First-principles data

AgKC$_{2}$ (space group P4$_{2}$/mmc, no. 131) by DFT-HSE06 → calculated min. direct gap 3.581 eV
HgZn2S2Se (space group R3m) by DFT-HSE06 → calculated min. direct gap 1.040 eV
C$_{8}$H$_{6}$F$_{4}$ (space group P-1, no. 2) by HSE06+D3(BJ) → calculated min. direct gap 4.998 eV
In2GaAlS4 (space group I-4) by TASK → calculated min. direct gap 2.940 eV
VLiSe$_{2}$ (space group R3m, no. 160), +1.5% biaxial strain in (0001), no Poisson relaxation by DFT-HSE06 → calculated min. direct gap 0.737 eV, reciprocal of the direction-averaged inverse hole effective mass 1.189 mₑ, elastic strain energy 4.567 meV/atom, avg. in-plane stress (+ = tension) 2.865 GPa
GaCd$_{2}$CuS$_{4}$ (space group I-42m, no. 121), under uniaxial strain of -1.5% in the [001] direction by DFT (LDA) → calculated min. direct gap 0.514 eV
Ag$_{2}$SiSe$_{3}$ (space group Cc, no. 9) by TASK → calculated min. direct gap 1.580 eV
AlSiTe$_{3}$ (space group C2/m, no. 12) by AK13 → calculated min. direct gap 1.956 eV
RhSrO$_{6}$Br (space group P312, no. 149), cell parameters taken from SrRhO$_{6}$I by CAM-B3LYP → calculated min. direct gap 5.812 eV
VLaSe$_{4}$ (space group I4$_{1}$/a, no. 88) by DFT-HSE06 → calculated min. direct gap 1.195 eV
Pd$_{2}$BaS$_{4}$ (space group P2$_{1}$/m, no. 11) by TASK → calculated min. direct gap 1.485 eV
C$_{20}$H$_{17}$N$_{3}$O$_{3}$ (space group P1, no. 1), 2 GPa by r2SCAN+D3(BJ) → calculated min. direct gap 3.250 eV
Cu$_{2}$AgAsSe$_{3}$S (space group Cm, no. 8) by DFT-r2SCAN (remark: doubtful: the gap is so narrow that the bands may be crossed or inverted) → calculated min. direct gap 0.033 eV
Zn$_{2}$Cd$_{2}$MgO$_{5}$ (space group Cm, no. 8) by BEEF-vdW → calculated min. direct gap 0.562 eV
CuRbCs$_{4}$Sb$_{2}$ (space group R-3m, no. 166), under uniaxial strain of +1% in the [1-100] direction by HLE17 → calculated min. direct gap 1.439 eV
TiZrMg$_{2}$O$_{6}$ (space group R3, no. 146), +3% biaxial strain in (11-20), no Poisson relaxation by DFT-HSE06 → calculated min. direct gap 5.295 eV, 50th-percentile optical transition energy 8.911 eV
RhBiSe (space group P213), +1% biaxial strain in the (111) plane by DFT-r2SCAN → calculated min. direct gap 0.783 eV
Zn$_{7}$CdTe$_{8}$ (space group P3m1, no. 156) by r2SCAN-L → calculated min. direct gap 1.300 eV
Ta$_{2}$NaCsO$_{6}$ (space group Amm2, no. 38) by DFT-PBEsol → calculated min. direct gap 2.520 eV
CaSiP2O8 (space group C2/c) by DFT-HSE06 → calculated min. direct gap 7.998 eV
RhBaO$_{6}$I (space group P312, no. 149) by DFT-HSE06 → calculated min. direct gap 3.593 eV
CdPb$_{2}$Br$_{6}$ (space group P-31m, no. 162) by LDA (VWN) → calculated min. direct gap 2.575 eV
P$_{2}$S$_{3}$ (diphosphorus trisulfide) (space group P2$_{1}$/c, no. 14) by HSE06+D3(BJ) → calculated min. direct gap 3.219 eV
AgCd2AlS4 (space group I-42m) by TPSSh → calculated min. direct gap 2.215 eV
C$_{3}$I$_{3}$N$_{3}$ (space group R-3c, no. 167) by rVV10 → calculated min. direct gap 2.302 eV
In7GaTe3Se5 (space group P3m1), +3% biaxial strain in the (0001) plane by HSE06+D3 → calculated min. direct gap 0.310 eV, elastic strain energy 12.70 meV/atom, avg. in-plane stress (+ = tension) 2.121 GPa
MgTe (magnesium telluride) (space group F-43m, no. 216), under uniaxial strain of -1.5% in the [111] direction by DFT-HSE06 → calculated min. direct gap 3.203 eV, 50th-percentile optical transition energy 5.914 eV, elastic strain energy 1.145 meV/atom, uniaxial stress (tension positive) -0.718 GPa; vs expt.: unstrained MgTe (F-43m): band gap 3.6 eV
Mg4HgPbSe4Te2 (space group Cm) by DD-RSH-CAM → calculated min. direct gap 2.339 eV
TeAsBr (space group C2/m) by GW (G0W0@PBE) → calculated min. direct gap 1.472 eV
Al5GaP5As (space group Pmm2), +2.25% shear strain between [001] and [010] by DFT-PBEsol → calculated min. direct gap 1.294 eV
AgAuS$_{4}$ (space group P2/c, no. 13) by B1WC → calculated min. direct gap 1.856 eV
TaLaBa$_{2}$O$_{6}$ (space group R-3, no. 148) by HLE17 → calculated min. direct gap 3.546 eV